Calculated properties

| compound | symmetry | case | theory | result | measured |
|---|---|---|---|---|---|
| MnPtCo₃Ni₃ | Amm2 | +1.5% biaxial strain parallel to (010) | PBEsol | length of lattice vector a 3.641 Å; unit-cell parameter b 6.885 Å; cell length c 7.311 Å; crystallographic density D_x 10.93 g/cm^3; average nearest-neighbour interatomic distance 2.478 Å; minimum distance from Mn to its nearest neighbors 2.474 Å | - |
| YFeB | P4/nmm | +1% biaxial strain parallel to (001) | PBEsol | length of lattice vector a 3.561 Å; cell length c 7.444 Å; crystallographic density D_x 5.474 g/cm^3; average nearest-neighbour interatomic distance 2.285 Å; minimum distance from Y to its nearest neighbors 2.828 Å; distance from Y to its farthest first-shell neighbor 2.852 Å | - |
| Co4Ge | C2/c | spins ferromagnetic | r2SCAN | length of lattice vector a 4.694 Å; unit-cell parameter b 11.49 Å; cell length c 4.747 Å; crystallographic density D_x 9.027 g/cm^3; average nearest-neighbour interatomic distance 2.359 Å; conventional unit cell angle β 117.7 ° | - |
| CoC₄N₂H₄Br₂ | Cmmm | - | r2SCAN+rVV10 | length of lattice vector a 7.027 Å; unit-cell parameter b 12.40 Å; crystallographic density D_x 3.114 g/cm^3; average nearest-neighbour interatomic distance 1.431 Å | - |
| ScRhGe | P6̄2m | - | r2SCAN | length of lattice vector a 6.663 Å; cell length c 3.840 Å; crystallographic density D_x 7.440 g/cm^3; average nearest-neighbour interatomic distance 2.613 Å; minimum distance from Rh to its nearest neighbors 2.515 Å; distance from Rh to its farthest first-shell neighbor 3.098 Å | a = 6.672, c = 3.794 Å |
| MnCo₄Al₅ | P4/mmm | - | PBEsol | length of lattice vector a 2.820 Å; cell length c 14.45 Å; crystallographic density D_x 6.151 g/cm^3; average nearest-neighbour interatomic distance 2.453 Å; minimum distance from Al to its nearest neighbors 2.442 Å; distance from Al to its farthest first-shell neighbor 3.149 Å | - |
| In₈AlGaP₆Sb₄ | C2 | - | r2SCAN | length of lattice vector a 6.076 Å; unit-cell parameter b 30.43 Å; cell length c 6.075 Å; crystallographic density D_x 4.992 g/cm^3; average nearest-neighbour interatomic distance 2.601 Å; conventional unit cell angle β 90.32 ° | - |
| Cd2Hg3S2Te3 | Imm2 | at 4.5 GPa | r2SCAN | length of lattice vector a 4.053 Å; unit-cell parameter b 5.724 Å; cell length c 20.54 Å; crystallographic density D_x 8.875 g/cm^3; average nearest-neighbour interatomic distance 2.784 Å; minimum distance from Hg to its nearest neighbors 2.711 Å | - |
| C₁₆F₈I₂ | P2₁/c | at 4 GPa | r2SCAN+D3(BJ) | length of lattice vector a 11.73 Å; unit-cell parameter b 4.754 Å; cell length c 12.89 Å; crystallographic density D_x 3.037 g/cm^3; average nearest-neighbour interatomic distance 1.373 Å; minimum distance from C to its nearest neighbors 1.216 Å | C16F8I2 (P21/c): a = 11.826, b = 5.078, c = 14.472 Å (single crystal, 123 K, single-crystal X-ray diffraction, on the paper's own axes) |
| CaTl₂As₂ | P6₃/mmc | - | r2SCAN | length of lattice vector a 4.287 Å; cell length c 17.92 Å; crystallographic density D_x 6.972 g/cm^3; average nearest-neighbour interatomic distance 2.834 Å | - |
| ordered Hf₀.₇₅Ti₀.₂₅O₂ | Pmmm | at 1.5 GPa | r2SCAN | length of lattice vector a 3.526 Å; unit-cell parameter b 4.972 Å; cell length c 7.012 Å; crystallographic density D_x 9.610 g/cm^3; average nearest-neighbour interatomic distance 2.128 Å; minimum distance from Ti to its nearest neighbors 2.101 Å | - |
| BaCuZn₂ | Cmcm | - | r2SCAN | length of lattice vector a 4.120 Å; unit-cell parameter b 11.76 Å; cell length c 7.506 Å; crystallographic density D_x 6.058 g/cm^3; average nearest-neighbour interatomic distance 2.677 Å; smallest separation between any copper atom and another atom 2.517 Å | - |